Calculated properties

Crystal & Space group & Functional & Remark & ω_max(Γ) [cm^-1] & observed \\
\hline
CdHg4Te5 & R3m & PBEsol & without LO-TO splitting & 148 & Hg0.8Cd0.2Te (alloy, F-43m): highest zone-centre phonon = 154.2 cm⁻¹ (film, 30 K, far-infrared reflectivity) \\